DFT results

Task: estimate the G0W0@r²SCAN result for InSbSe3 (Cmc21).
Answer: quasi-particle gap from single-shot GW 0.59 eV
Experimentally, InSbSe3 (Pnma) has a band gap of 0.92 eV (optical measurement).

Task: estimate the G0W0@r²SCAN result for TbSeBr (Pmmn) (remark: 4f levels left out).
Answer: quasi-particle gap from single-shot GW 4.03 eV

Q: What does G0W0@r²SCAN give for lithium cyanide (LiCN) (Pnma)?
A: The quasi-particle gap from single-shot GW is 10.22 eV.

Q: What does G0W0@r²SCAN give for SrAl$_{2}$Sb$_{2}$O$_{7}$ (R-3)?
A: The quasi-particle gap from single-shot GW is 5.63 eV.